Simulation summary

Formula & Space group & Functional & Volume after relaxation with a machine-learning interatomic potential instead of DFT [A^3/atom] & Formation energy from a machine-learning potential on its own relaxed structure without DFT relaxation [eV/atom] & ML-potential decomposition energy (negative if stable, structure relaxed by the potential and not by DFT) [meV atom⁻¹] & experimental value \\
\hline
ordered Mg$_{0.5}$Hg$_{0.5}$Se$_2$ & #148 & a learned potential, on a structure that the potential relaxed and DFT didn't & 23.23 & -0.563 & 57 & - \\
Sr$_2$LuTaS$_6$ & #14 & a learned potential, on a structure that the potential relaxed and DFT didn't & 22.21 & -1.962 & 24 & - \\
MnCoGe$_2$ & #62 & a learned potential, on a structure that the potential relaxed and DFT didn't & 14.49 & -0.037 & 168 & - \\
Ca$_2$TaBN$_4$ & #82 & a learned potential, on a structure that the potential relaxed and DFT didn't & 12.70 & -0.997 & 328 & - \\
indium(II) selenide & #140 & a learned potential, on a structure that the potential relaxed and DFT didn't & 26.80 & -0.567 & 76 & InSe (R3m): formation enthalpy = -118 kJ/mol, or -0.611 eV per atom (at 298 K) \\
Ba$_4$Bi$_4$O & #123 & a learned potential, on a structure that the potential relaxed and DFT didn't & 33.40 & -1.213 & 188 & - \\
RhBi$_3$ & #167 & a learned potential, on a structure that the potential relaxed and DFT didn't & 26.17 & -0.036 & 110 & - \\
NbWO4 & I-4m2 & a learned potential, on a structure that the potential relaxed and DFT didn't & 11.10 & -2.277 & 160 & - \\